First-principles data

r²SCAN+SOC predicts that RuW (P4₂/mmc, no. 131) has a volume of 15.1 Å³ per atom.

DFT (PBEsol) gives As₄CdMgSn₂ (I4̄, no. 82) a volume of 27.7 Å³ per atom.

HSE03+SOC gives Ba₄CuZn (P4/mmm, no. 123) (lattice fixed to that of Ba₄AgZn) a density of states within about 0.2 eV of the Fermi level of 1.144 states/eV per atom.

DFT (PBEsol) predicts that PtSb₂ (Pnnm, no. 58) has a volume of 23.4 Å³ per atom. In experiments on PtSb2 (Pa-3), the volume is 22.28 Å³/atom (diffraction).

r2SCAN meta-GGA predicts that Ba₂LaO₆Zr (C2/m, no. 12) (uniaxial strain ∥ [010]: -0.8%) has a lattice constant a of 10.69 Å, a lattice constant b of 6.117 Å, a lattice constant c of 6.258 Å, a density of 5.945 g/cm³, a mean distance to the nearest neighbour of 2.243 Å and a shortest distance from Zr to its first shell of neighbours of 2.097 Å.

DFT (PBEsol) gives Co₂Ge₂Zn (P3̄m1, no. 164) a formation energy of -0.20 eV per atom.

optPBE-vdW predicts that MgPd₂Pt (P4/mmm, no. 123) (under biaxial strain of +2% in the (001) plane, other dimensions fixed) (remark: without LO-TO splitting) has a highest zone-center phonon frequency of 230 cm⁻¹.

PET-OMAD-S (machine-learned potential) predicts that C₄TaTi₂W (R3m, no. 160) has a lowest optical phonon at the zone centre (negative if imaginary) of 80.83 cm⁻¹.

N12 gives CuGaHf₂ (Amm2, no. 38) a formation energy of -0.34 eV per atom.

HISS predicts that In3AlP4 (R3m) has a volume of 23.9 Å³ per atom.

HSE06 hybrid DFT predicts that HfSiC2 (Pmn21) (remark: doubtful: it includes the strain energy of another functional's geometry) has a formation energy of -0.25 eV per atom.

r2SCAN meta-GGA gives K₄SSe (R3̄m, no. 166) a mean electron effective mass of 0.36 electron masses.